[DFT (PBEsol)] MgCdS2 (I-42d): isotropic shear modulus μ (Hill approximation) = 17.70 GPa, VRH-averaged elastic modulus E = 48.30 GPa, second-order elastic constant C11 = 71.75 GPa, second-order elastic constant C12 = 52.74 GPa, second-order elastic constant C13 = 52.92 GPa
[DFT-LDA] Hg6S2Se3Te (P3m1): isotropic shear modulus μ (Hill approximation) = 14.48 GPa, VRH-averaged elastic modulus E = 40.06 GPa, second-order elastic constant C11 = 77.11 GPa, second-order elastic constant C12 = 50.32 GPa, second-order elastic constant C13 = 42.40 GPa, second-order elastic constant C33 = 90.57 GPa
[DFT (PBEsol)] CdIn2S4 (I-4): isotropic shear modulus μ (Hill approximation) = 16.09 GPa, VRH-averaged elastic modulus E = 40.97 GPa, second-order elastic constant C11 = 40.54 GPa, second-order elastic constant C12 = 23.63 GPa, second-order elastic constant C13 = 24.71 GPa
[EAM (force field)] Fe4CoPd2Ni (R3m): isotropic shear modulus μ (Hill approximation) = 51.95 GPa, VRH-averaged elastic modulus E = 141.4 GPa, second-order elastic constant C11 = 275.4 GPa, second-order elastic constant C12 = 127.9 GPa, second-order elastic constant C13 = 102.7 GPa, second-order elastic constant C33 = 309.6 GPa
[rigid-ion Morse (force field)] Ba3Zr2SnO9 (P-3m1): isotropic shear modulus μ (Hill approximation) = 98.56 GPa, VRH-averaged elastic modulus E = 247.8 GPa, second-order elastic constant C11 = 296.4 GPa, second-order elastic constant C12 = 101.5 GPa, second-order elastic constant C13 = 111.7 GPa, second-order elastic constant C33 = 286.7 GPa
[PET-OMAD-S+D3(BJ) (machine-learned potential)] MgZnSe2 (R3m): isotropic shear modulus μ (Hill approximation) = 18.49 GPa, VRH-averaged elastic modulus E = 50.07 GPa, second-order elastic constant C11 = 87.37 GPa, second-order elastic constant C12 = 43.87 GPa, second-order elastic constant C13 = 38.90 GPa, second-order elastic constant C33 = 97.67 GPa
[PET-OMAD-S (machine-learned potential)] YAlN2 (P3m1): isotropic shear modulus μ (Hill approximation) = 24.01 GPa, VRH-averaged elastic modulus E = 67.68 GPa, second-order elastic constant C11 = 176.1 GPa, second-order elastic constant C12 = 81.89 GPa, second-order elastic constant C13 = 103.4 GPa, second-order elastic constant C33 = 200.9 GPa
[PET-OMat-S (machine-learned potential)] WTiV2O8 (C2/m): isotropic shear modulus μ (Hill approximation) = 91.19 GPa, VRH-averaged elastic modulus E = 236.9 GPa, Poisson's ratio from the Hill-averaged bulk and shear moduli = 0.299, longitudinal acoustic velocity (polycrystalline average) = 7.451 km s⁻¹, polycrystalline shear wave velocity = 3.990 km s⁻¹, Debye temperature from elastic wave velocities = 593.8 K
[PET-OMat-S (machine-learned potential)] W6PtCo (Pm-3): isotropic shear modulus μ (Hill approximation) = 96.47 GPa, VRH-averaged elastic modulus E = 259.9 GPa, second-order elastic constant C11 = 506.2 GPa, second-order elastic constant C12 = 170.9 GPa, second-order elastic constant C44 = 65.48 GPa
[PET-OMAD-S (machine-learned potential)] B4PAs2Sb (Pmm2): isotropic shear modulus μ (Hill approximation) = 100.5 GPa, VRH-averaged elastic modulus E = 240.9 GPa, Poisson's ratio from the Hill-averaged bulk and shear moduli = 0.198, empirically estimated Vickers hardness = 15.18 GPa, longitudinal acoustic velocity (polycrystalline average) = 7.219 km s⁻¹, polycrystalline shear wave velocity = 4.428 km s⁻¹
[r2SCAN+rVV10] GaN (P-6m2): isotropic shear modulus μ (Hill approximation) = 48.99 GPa, VRH-averaged elastic modulus E = 126.6 GPa, second-order elastic constant C11 = 436.0 GPa, second-order elastic constant C12 = 246.4 GPa, second-order elastic constant C13 = 24.92 GPa [experimental value: GaN (P63mc): shear modulus 123 GPa (isotropic average of measured elastic constants), Young's modulus 294 GPa]
[SevenNet-l3i5 (machine-learned potential)] GeO2 (C2/m): isotropic shear modulus μ (Hill approximation) = 58.73 GPa, VRH-averaged elastic modulus E = 157.2 GPa [experimental value: GeO2 (amorphous): Young's modulus 43.1 GPa; GeO2 (amorphous, vitreous): shear modulus 18.1 GPa (298 K)]
[PET-OMAD-S+D3(BJ) (machine-learned potential)] SnSi4C5 (R3m): isotropic shear modulus μ (Hill approximation) = 144.9 GPa, VRH-averaged elastic modulus E = 349.8 GPa, second-order elastic constant C11 = 410.6 GPa, second-order elastic constant C12 = 108.7 GPa, second-order elastic constant C13 = 66.44 GPa, second-order elastic constant C33 = 490.8 GPa
[SevenNet-l3i5 (machine-learned potential)] RuCo2NiSi8 (P4/mmm): isotropic shear modulus μ (Hill approximation) = 25.50 GPa, VRH-averaged elastic modulus E = 72.90 GPa, second-order elastic constant C11 = 196.2 GPa, second-order elastic constant C12 = 151.1 GPa, second-order elastic constant C13 = 168.0 GPa, second-order elastic constant C33 = 181.1 GPa
[PET-OMat-S (machine-learned potential)] Au2AgIn (P-6m2): isotropic shear modulus μ (Hill approximation) = 12.64 GPa, VRH-averaged elastic modulus E = 35.70 GPa, second-order elastic constant C11 = 67.52 GPa, second-order elastic constant C12 = 61.59 GPa, second-order elastic constant C13 = 54.47 GPa, second-order elastic constant C33 = 177.2 GPa
[SevenNet-0 (machine-learned potential)] Zn4HfSiO8 (I-4): isotropic shear modulus μ (Hill approximation) = 28.44 GPa, VRH-averaged elastic modulus E = 78.69 GPa, second-order elastic constant C11 = 133.2 GPa, second-order elastic constant C12 = 99.83 GPa, second-order elastic constant C13 = 99.81 GPa, second-order elastic constant C33 = 150.2 GPa
[PET-MAD-S 1.6 (machine-learned potential)] GaB4N5 (R3m): isotropic shear modulus μ (Hill approximation) = 241.1 GPa, VRH-averaged elastic modulus E = 573.0 GPa, second-order elastic constant C11 = 635.1 GPa, second-order elastic constant C12 = 129.9 GPa, second-order elastic constant C13 = 94.54 GPa, second-order elastic constant C33 = 868.4 GPa
[GFN1-xTB (tight binding)] Ge7Si (P3m1): isotropic shear modulus μ (Hill approximation) = 34.14 GPa, VRH-averaged elastic modulus E = 88.11 GPa, second-order elastic constant C11 = 120.6 GPa, second-order elastic constant C12 = 50.54 GPa, second-order elastic constant C13 = 40.11 GPa, second-order elastic constant C33 = 128.0 GPa
[DFT (PBEsol)] In2AlN3 (P3m1): isotropic shear modulus μ (Hill approximation) = 64.15 GPa, VRH-averaged elastic modulus E = 168.7 GPa, second-order elastic constant C11 = 250.4 GPa, second-order elastic constant C12 = 101.4 GPa, second-order elastic constant C13 = 88.17 GPa
[SevenNet-l3i5 (machine-learned potential)] Cu6AlGe (Pmm2): isotropic shear modulus μ (Hill approximation) = 31.52 GPa, VRH-averaged elastic modulus E = 87.77 GPa
[PET-OMat-S (machine-learned potential)] Pb7SeTe6 (C2/m): isotropic shear modulus μ (Hill approximation) = 17.64 GPa, VRH-averaged elastic modulus E = 45.59 GPa
[DFT (PBEsol)] wurtzite SiGe: isotropic shear modulus μ (Hill approximation) = 57.04 GPa, VRH-averaged elastic modulus E = 138.7 GPa, second-order elastic constant C11 = 167.3 GPa, second-order elastic constant C12 = 45.18 GPa, second-order elastic constant C13 = 28.74 GPa
[PET-OMat-S (machine-learned potential)] Ru2Ir2Co (R3m): isotropic shear modulus μ (Hill approximation) = 177.1 GPa, VRH-averaged elastic modulus E = 438.0 GPa, second-order elastic constant C11 = 557.1 GPa, second-order elastic constant C12 = 162.5 GPa, second-order elastic constant C13 = 123.7 GPa, second-order elastic constant C33 = 561.9 GPa
[PET-OMAD-S (machine-learned potential)] Al3AsSb2 (Imm2): isotropic shear modulus μ (Hill approximation) = 30.85 GPa, VRH-averaged elastic modulus E = 78.17 GPa